At the PBEsol level, ordered Zr$_{0.25}$Hf$_{0.75}$O$_{2}$ (C222, No. 21) (+2% equibiaxial strain in (010)) shows a lattice parameter a of 5.741 Å, a b of 10.26 Å, a cell length c of 5.741 Å, a mass density of 7.411 g/cc, a mean nearest-neighbor separation of 2.077 Å and a d$_{min}$(O–first shell) of 2.073 Å. According to PET-OMat-S (machine-learned potential), Co$_{2}$PSbZr$_{2}$ (R3m, No. 160) has an enthalpy of formation of -0.84 eV atom⁻¹. In the lab, unstrained CdTe (F-43m) shows a volume of 34.01 Å³/atom (diffraction). At the MACE-MPA-0 (machine-learned potential) level, zinc-blende CdTe (F-43m) (-1.6% uniaxial strain along [001]) shows a V/N of 36.7 Å³ per atom. At the PBE+U level, CuF$_{6}$FeLi (P4$_{2}$nm, No. 102) shows a highest spin moment of any atom of 4.410 μ_B. According to HSE06, Ag2TaNbO6 (R3) (-3% biaxial strain in the (0001) plane) has a calculated VBM–CBM gap of 2.78 eV. At the PBE level, Al$_{2}$Co (C2/c, No. 15) (keeping the CoIn$_{2}$ lattice) (remark: doubtful) shows a near-Fermi-level density of states (DOS, window half-width ≈ 0.4 eV) of 0.742 states/eV per atom. At the PBEsol+D3 level, a 2D sheet of gallium telluride (uniaxially strained in-plane by +1%, normal to a shortest lattice vector) shows a calculated lowest direct band-gap energy E$_{dir}$ of 1.478 eV. At the BLYP level, Hg2CrGe2 (Imm2) shows a magnetic moment per atom of 0.84 Bohr magnetons per atom. According to PBE, ordered Hf$_{0.5}$Ti$_{0.5}$O$_{2}$ (C2/m, No. 12) (+3% [010] uniaxial strain) has a V/N of 13.1 Å³ per atom. According to MACE-MPA-0 (machine-learned potential), ordered Si$_{0.5}$Ge$_{0.5}$ (R-3m, No. 166) has a V/N of 21.7 Å³ per atom. According to AM05, TiSiO4 (P63mc) (remark: doubtful) has a harmonic average of the effective mass of holes over crystal directions of 1.601 m₀. According to PBEsol, AgAl$_{2}$Co (P4/mmm, No. 123) ((001) biaxial strain, ε$_{∥}$ = -3%, ε$_{⊥}$ = 0) has a mean nearest-neighbor separation of 2.495 Å, a d$_{min}$(Co–first shell) of 2.406 Å and a first-shell Co bond distance (max.) of 2.406 Å. At the LDA level, CuW (Cmme, No. 67) shows a V/N of 13.4 Å³ per atom. At the PET-MAD-S 1.6 (machine-learned potential) level, GeO$_{8}$Si$_{2}$Sn (Imm2, No. 44) (+1.5% axial strain along [010] at fixed cross-section) shows a strain energy E$_{s}$ of 2.954 meV atom⁻¹ and a uniaxial stress (tension positive) of 6.653 GPa. According to PBEsol, Co$_{5}$Ge$_{3}$Pd$_{3}$Si (P3m1, No. 156) has an enthalpy of formation of -0.29 eV atom⁻¹. At the LDA level, B$_{3}$In$_{2}$N$_{5}$ (Fmm2, No. 42) (at 1.5 GPa) shows a calculated lowest direct band-gap energy E$_{dir}$ of 2.362 eV.